Relaxed structures from a DFT study of interstitial Cu in HfSiO4 (I41/amd)

They can include metastable forms and reference structures, such as a clean host or a free molecule. Learned potentials proposed many of the starting structures, and made any amorphous part.

A periodic cell (CuHf16O64Si16, charge +3), relaxed in DD-RSH-CAM with forces of up to 0.16 eV/Å left:
97
Lattice="6.5812 -6.5812 5.9708 6.5812 6.5812 5.9708 -6.5812 -6.5812 5.9708" pbc="T T T"
Cu 1.649 0.209 1.506
O -1.183 -1.681 2.647
O 1.247 -1.438 2.642
Si 0.008 -1.583 3.738
Hf 3.382 1.688 3.785
O 3.333 -0.439 4.137
O 3.316 -2.853 4.178
O 0.073 -2.815 4.775
O -0.013 -0.381 4.813
Hf 0.033 -4.916 5.21
Si 3.301 -1.622 5.247
O -2.082 -4.86 5.563
O 2.072 1.652 5.578
O 4.495 1.672 5.643
O 4.476 -4.955 5.654
O 2.083 -4.931 5.663
O -4.579 -5.067 5.999
O 2.09 -1.623 6.309
O 4.502 -1.622 6.319
Si 3.278 -4.925 6.748
Si -3.138 -4.827 6.727
Hf 0.005 -1.641 6.729
Hf 6.578 -1.62 6.74
Si 3.26 1.659 6.689
Hf 6.417 4.796 6.653
O -0.025 -6.127 7.129
O -0.002 -3.722 7.126
O 6.424 -3.713 7.105
O 6.592 0.44 7.13
O 6.625 2.838 7.135
O 6.442 -6.16 7.184
O -3.147 -6.157 7.758
O 3.321 -6.127 7.824
O -3.134 -3.71 7.843
O 3.299 -3.722 7.827
O 3.268 0.461 7.773
O 3.267 2.86 7.771
Hf 3.274 -8.203 8.239
Si 0.015 -4.925 8.204
Si 6.433 -4.835 8.218
Hf 3.286 -1.638 8.22
Si 6.606 1.627 8.21
Hf -3.127 -8.365 8.301
O 1.23 -8.201 8.632
O 7.774 -1.673 8.63
O -1.212 -1.627 8.632
O 1.202 -1.623 8.641
O -1.151 -8.242 8.651
O 5.36 -1.648 8.656
O 7.89 -5.088 8.91
O -1.185 -4.953 9.297
O 1.21 -4.931 9.289
O 7.794 1.639 9.299
O 5.391 1.657 9.255
O 5.387 -4.864 9.39
Hf 3.351 1.659 9.601
Si 0.057 -8.222 9.726
Hf 3.259 -4.915 9.74
Si 6.576 -1.652 9.718
Si -0.011 -1.624 9.703
Hf 9.851 1.614 9.738
O 3.253 -9.453 10.137
O 3.302 -7.021 10.132
O 9.834 -2.85 10.134
O 3.307 -0.381 10.138
O 9.85 -0.44 10.129
O 3.212 -2.813 10.182
O 0.036 -9.431 10.787
O 0.022 -7.021 10.793
O -0.022 -2.853 10.775
O 6.619 -2.874 10.787
O -0.043 -0.44 10.81
O 6.568 -0.442 10.791
Hf -0.09 -11.476 11.163
Si 3.295 -8.231 11.206
Hf 0.015 -4.969 11.187
Si 3.281 -1.58 11.215
Si 9.814 -1.642 11.196
Hf 6.515 -4.923 11.331
O 2.073 -4.943 11.625
O 4.475 -4.923 11.665
O 2.096 -8.253 12.293
O 4.511 -8.224 12.267
O 4.471 -1.684 12.306
O 11.022 -1.663 12.271
O 8.641 -1.62 12.29
O 2.041 -1.42 12.314
Si 3.26 -4.953 12.714
Hf 6.597 -1.62 12.683
O 6.596 -6.121 13.152
O 6.599 -3.721 13.153
O 3.279 -6.14 13.793
O 3.242 -3.741 13.786
Hf 3.293 -8.201 14.184
Si 6.605 -4.922 14.235
O 5.372 -4.907 15.28
O 7.795 -4.929 15.342

A periodic cell (CuHf16O64Si16, charge +3, net moment 2 μB), relaxed in DD-RSH-CAM:
97
Lattice="6.5812 -6.5812 5.9708 6.5812 6.5812 5.9708 -6.5812 -6.5812 5.9708" pbc="T T T"
Cu 1.646 0.167 1.504
O -1.18 -1.681 2.644
O 1.251 -1.395 2.633
Si 0.009 -1.57 3.735
Hf 3.385 1.681 3.779
O 3.338 -0.443 4.146
O 3.316 -2.853 4.179
O 0.081 -2.806 4.764
O -0.015 -0.376 4.815
Hf 0.028 -4.912 5.211
Si 3.303 -1.625 5.253
O -2.099 -4.859 5.559
O 4.467 -4.947 5.649
O 2.074 1.651 5.573
O 4.498 1.674 5.642
O 2.077 -4.931 5.664
O -4.595 -5.119 6.055
O 2.09 -1.625 6.311
O 4.503 -1.625 6.322
Hf 6.398 4.801 6.638
Si 3.273 -4.923 6.748
Si -3.138 -4.85 6.742
Hf 0.006 -1.636 6.731
Hf 6.579 -1.623 6.739
Si 3.262 1.659 6.683
O -0.029 -6.126 7.13
O -0.008 -3.72 7.123
O 6.424 -3.714 7.108
O 6.593 0.443 7.13
O 6.627 2.844 7.134
O 6.401 -6.16 7.166
O -3.109 -6.16 7.783
O 3.321 -6.126 7.822
O -3.134 -3.714 7.842
O 3.3 -3.721 7.828
O 3.27 0.462 7.769
O 3.266 2.862 7.766
Hf 3.271 -8.201 8.237
Si 0.017 -4.922 8.203
Si 6.431 -4.85 8.209
Hf 3.284 -1.637 8.22
Si 6.608 1.632 8.207
Hf -3.108 -8.361 8.313
O 1.236 -8.2 8.635
O 7.772 -1.671 8.628
O -1.213 -1.627 8.63
O 1.201 -1.624 8.64
O -1.14 -8.249 8.656
O 5.359 -1.645 8.658
O 7.89 -5.118 8.891
O -1.177 -4.947 9.302
O 1.214 -4.93 9.286
O 7.793 1.641 9.298
O 5.393 1.662 9.254
O 5.393 -4.859 9.392
Hf 3.352 1.662 9.592
Si 0.068 -8.226 9.732
Hf 3.262 -4.913 9.74
Si 6.575 -1.65 9.718
Si -0.012 -1.625 9.698
Hf 9.851 1.612 9.738
O 3.253 -9.452 10.135
O 3.305 -7.022 10.131
O 9.828 -2.853 10.13
O 3.307 -0.377 10.136
O 9.844 -0.442 10.128
O 3.21 -2.807 10.187
O 0.043 -9.434 10.792
O 0.027 -7.023 10.794
O -0.025 -2.853 10.772
O 6.619 -2.87 10.788
O -0.048 -0.443 10.806
O 6.567 -0.44 10.791
Hf -0.095 -11.482 11.171
Si 3.297 -8.232 11.205
Hf 0.019 -4.969 11.182
Si 3.281 -1.571 11.216
Si 9.804 -1.645 11.19
Hf 6.518 -4.919 11.333
O 2.077 -4.941 11.624
O 4.477 -4.919 11.667
O 2.1 -8.252 12.293
O 4.513 -8.225 12.263
O 4.47 -1.683 12.307
O 11.011 -1.668 12.266
O 8.636 -1.618 12.287
O 2.039 -1.396 12.317
Si 3.263 -4.949 12.715
Hf 6.599 -1.619 12.686
O 6.6 -6.119 13.154
O 6.604 -3.719 13.157
O 3.278 -6.138 13.792
O 3.243 -3.737 13.787
Hf 3.294 -8.205 14.182
Si 6.608 -4.922 14.239
O 5.372 -4.907 15.28
O 7.797 -4.93 15.348

A periodic cell (CuHf16O64Si16, charge +1), relaxed in DD-RSH-CAM:
97
Lattice="6.5812 -6.5812 5.9708 6.5812 6.5812 5.9708 -6.5812 -6.5812 5.9708" pbc="T T T"
Cu 1.583 0.086 2.151
O 1.217 -1.761 2.7
O -1.197 -1.653 2.65
Si -0.023 -1.672 3.754
Hf 3.346 1.699 3.774
O 3.29 -0.431 4.131
O 3.34 -2.846 4.162
O -0.029 -2.85 4.84
O 0.008 -0.425 4.778
Hf 0.007 -4.928 5.231
Si 3.293 -1.625 5.228
O -2.069 -4.881 5.619
O 2.085 -4.926 5.649
O 4.489 -4.929 5.644
O 2.092 1.655 5.63
O -4.496 -4.936 5.696
O 4.493 1.662 5.652
O 2.082 -1.637 6.294
O 4.494 -1.606 6.305
Si -3.239 -4.892 6.71
Si 3.287 -4.923 6.727
Hf 0.001 -1.637 6.732
Hf 6.578 -1.605 6.72
Si 3.281 1.656 6.728
Hf 6.528 4.881 6.689
O -0.011 -6.131 7.147
O 6.514 -3.664 7.117
O 6.587 0.457 7.138
O 6.569 2.85 7.127
O 6.456 -6.074 7.169
O 0.002 -3.719 7.152
O -3.13 -6.133 7.764
O 3.29 -6.126 7.804
O -3.271 -3.722 7.816
O 3.287 -3.714 7.796
O 3.281 0.454 7.803
O 3.283 2.864 7.797
Hf -3.177 -8.329 8.224
Hf 3.289 -8.211 8.225
Si 0 -4.924 8.219
Si 6.459 -4.805 8.221
Hf 3.29 -1.633 8.221
Si 6.582 1.654 8.219
O -1.165 -8.236 8.631
O 1.226 -8.205 8.632
O -1.207 -1.626 8.64
O 1.204 -1.626 8.636
O 5.371 -1.627 8.642
O 7.784 -1.632 8.635
O -1.195 -4.912 9.312
O 1.199 -4.929 9.299
O 5.321 -4.855 9.328
O 7.733 -4.834 9.261
O 5.375 1.654 9.282
O 7.789 1.667 9.29
Si 0.035 -8.217 9.713
Hf 3.26 -4.919 9.721
Si 0 -1.625 9.709
Si 6.58 -1.629 9.711
Hf 9.87 1.635 9.726
Hf 3.295 1.656 9.705
O 3.288 -9.42 10.126
O 3.295 -7.01 10.13
O 3.265 -2.837 10.133
O 9.875 -2.835 10.135
O 3.295 -0.423 10.147
O 9.867 -0.431 10.13
O 0.018 -9.419 10.778
O 0.007 -7.007 10.778
O -0.011 -2.839 10.784
O 6.588 -2.834 10.79
O -0.001 -0.437 10.808
O 6.583 -0.427 10.789
Hf -0.011 -11.491 11.187
Si 3.292 -8.216 11.204
Hf 0.009 -4.936 11.203
Hf 6.567 -4.916 11.223
Si 3.282 -1.637 11.211
Si 9.861 -1.629 11.204
O 2.082 -4.929 11.631
O 4.495 -4.941 11.634
O 2.086 -8.219 12.278
O 4.497 -8.215 12.281
O 4.502 -1.684 12.279
O 2.084 -1.635 12.303
O 8.665 -1.629 12.279
O 11.068 -1.643 12.273
Si 3.291 -4.957 12.698
Hf 6.6 -1.632 12.682
O 6.587 -6.129 13.107
O 6.59 -3.723 13.115
O 3.281 -6.149 13.777
O 3.309 -3.758 13.782
Hf 3.287 -8.213 14.184
Si 6.588 -4.93 14.19
O 5.381 -4.932 15.266
O 7.784 -4.929 15.276

A periodic cell (CuHf16O64Si16, charge +2, atomic moments summing to 0.9 μB), relaxed in r2SCAN:
97
Lattice="6.5812 -6.5812 5.9708 6.5812 6.5812 5.9708 -6.5812 -6.5812 5.9708" pbc="T T T"
O -1.246 -1.733 2.616
O 1.195 -1.831 2.692
Cu 1.443 -0.004 2.912
Si -0.114 -1.767 3.751
Hf 3.405 1.762 3.761
O 3.339 -2.854 4.121
O 3.165 -0.411 4.106
O 0.03 -0.421 4.671
O -0.085 -2.9 4.867
Hf -0.01 -4.968 5.23
Si 3.257 -1.644 5.208
O -2.085 -4.964 5.632
O 4.525 -4.974 5.639
O -4.536 -4.922 5.649
O 2.078 -4.925 5.624
O 2.068 1.66 5.594
O 4.503 1.66 5.629
O 2.038 -1.668 6.278
O 4.486 -1.588 6.264
Si -3.3 -4.933 6.704
Si 3.293 -4.934 6.707
Hf 6.563 -1.61 6.684
Si 3.266 1.647 6.704
Hf 6.54 4.872 6.67
Hf -0.014 -1.666 6.753
O 6.493 -3.694 7.044
O 0.002 -6.157 7.119
O -0.003 -3.721 7.149
O 6.579 0.432 7.119
O 6.578 2.848 7.111
O 6.657 -6.188 7.325
O -3.327 -6.169 7.789
O 3.295 -6.146 7.793
O -3.246 -3.724 7.797
O 3.292 -3.709 7.777
O 3.267 0.429 7.778
O 3.267 2.865 7.778
Hf -3.173 -8.345 8.15
Hf 3.264 -8.228 8.2
Si 0.017 -4.945 8.201
Si 6.469 -4.799 8.185
Hf 3.277 -1.641 8.2
Si 6.573 1.638 8.208
O -1.2 -8.203 8.602
O 1.216 -8.217 8.597
O 5.351 -1.65 8.602
O 7.784 -1.668 8.601
O -1.227 -1.62 8.626
O 1.2 -1.623 8.622
O 7.785 -4.762 9.227
O -1.197 -4.954 9.289
O 1.217 -4.942 9.289
O 5.336 -4.844 9.31
O 5.354 1.642 9.278
O 7.789 1.663 9.285
Si 0.017 -8.212 9.684
Hf 3.262 -4.934 9.693
Si -0.011 -1.622 9.707
Si 6.568 -1.646 9.679
Hf 3.288 1.644 9.687
Hf 9.861 1.632 9.703
O 3.283 -9.45 10.109
O 3.292 -7.014 10.1
O 3.257 -2.863 10.107
O 9.887 -2.825 10.111
O 3.272 -0.427 10.113
O 9.849 -0.413 10.099
O -0.005 -9.436 10.738
O 0.001 -7.001 10.765
O -0.019 -2.858 10.772
O 6.581 -2.857 10.774
O -0.003 -0.424 10.821
O 6.575 -0.437 10.766
Hf -0.001 -11.484 11.123
Si 3.283 -8.229 11.183
Hf 0.018 -4.943 11.195
Hf 6.543 -4.892 11.226
Si 3.265 -1.648 11.183
Si 9.865 -1.607 11.188
O 4.5 -4.96 11.604
O 2.067 -4.945 11.602
O 2.064 -8.236 12.262
O 4.507 -8.202 12.259
O 2.071 -1.657 12.299
O 4.506 -1.676 12.252
O 8.65 -1.634 12.259
O 11.082 -1.619 12.258
Si 3.282 -4.975 12.672
Hf 6.6 -1.638 12.659
O 6.579 -6.15 13.055
O 6.565 -3.718 13.089
O 3.267 -6.17 13.762
O 3.306 -3.758 13.751
Hf 3.276 -8.214 14.156
Si 6.574 -4.948 14.157
O 5.359 -4.951 15.239
O 7.785 -4.944 15.242

A periodic cell (CuHf16O64Si16, charge -2, atomic moments summing to 0.7 μB), relaxed in r2SCAN:
97
Lattice="6.5812 -6.5812 5.9708 6.5812 6.5812 5.9708 -6.5812 -6.5812 5.9708" pbc="T T T"
O -1.069 -1.767 2.589
O 1.356 -1.692 2.642
Si 0.137 -1.761 3.688
Hf 3.268 1.668 3.74
O 3.37 -2.857 4.175
O 3.322 -0.416 4.169
O 0.077 -2.926 4.808
O 0.107 -0.506 4.752
Hf 0.019 -4.973 5.238
Si 3.318 -1.637 5.243
O -4.495 -4.953 5.631
O 2.103 -4.953 5.632
O 2.072 1.639 5.646
O 4.498 1.673 5.635
O -2.051 -4.954 5.666
O 4.535 -4.947 5.672
O 4.508 -1.673 6.341
O 2.076 -1.648 6.294
Si 3.3 -4.958 6.738
Si -3.287 -4.934 6.719
Hf -0.036 -1.685 6.718
Hf 6.608 -1.627 6.693
Si 3.289 1.644 6.717
Hf 6.617 4.93 6.699
O 0.051 -6.17 7.143
O 6.615 -6.155 7.131
O 0 -3.74 7.129
O 6.6 -3.712 7.113
O 6.617 2.843 7.116
O 6.571 0.428 7.159
O -3.293 -6.151 7.801
O 3.246 -6.152 7.845
O -3.328 -3.731 7.806
O 3.261 -3.718 7.789
O 3.304 0.417 7.778
O 3.354 2.84 7.801
Si -0.043 -4.948 8.208
Si 6.594 -4.927 8.188
Hf 3.301 -1.636 8.201
Si 6.6 1.649 8.219
O 1.182 -8.68 8.343
Hf 3.237 -8.253 8.289
Hf -3.132 -8.201 8.251
O -1.195 -1.661 8.626
O 5.376 -1.652 8.615
O 1.225 -1.647 8.616
O 7.817 -1.629 8.627
O -1.064 -8.126 8.671
O 5.349 -4.921 9.242
O -1.267 -4.926 9.265
O 1.137 -4.883 9.316
O 7.79 -4.923 9.284
O 7.826 1.634 9.284
O 5.39 1.656 9.301
Si 0.348 -8.126 9.703
Hf 3.17 -4.866 9.727
Si 0.018 -1.634 9.704
Si 6.594 -1.637 9.687
Hf 3.314 1.684 9.702
Hf 9.896 1.654 9.702
O 1.997 -7.4 9.967
O 9.9 -2.85 10.107
O 3.281 -2.806 10.081
O 3.334 -0.399 10.115
O 9.942 -0.405 10.073
O 3.299 -9.482 10.156
Cu 4.733 -6.732 10.223
O 6.57 -0.413 10.75
O 0.161 -9.391 10.785
O -0.188 -6.984 10.844
O 6.582 -2.852 10.757
O 0.003 -2.849 10.784
O 0.026 -0.4 10.759
Si 3.217 -8.053 11.066
Hf 0.029 -11.468 11.174
Hf -0.039 -4.958 11.21
Hf 6.544 -4.919 11.194
Si 3.316 -1.614 11.195
Si 9.915 -1.614 11.171
O 2.053 -4.932 11.626
O 4.462 -4.562 11.626
O 2.095 -1.633 12.247
O 8.652 -1.57 12.164
O 4.494 -8.34 12.309
O 2.117 -8.16 12.338
O 4.525 -1.622 12.292
O 11.121 -1.613 12.257
Si 3.294 -4.85 12.689
Hf 6.613 -1.705 12.67
O 6.505 -3.797 13.033
O 6.534 -6.196 13.093
O 3.368 -6.097 13.735
O 3.261 -3.681 13.823
Hf 3.316 -8.217 14.118
Si 6.579 -4.958 14.159
O 7.814 -4.959 15.217
O 5.391 -4.9 15.274
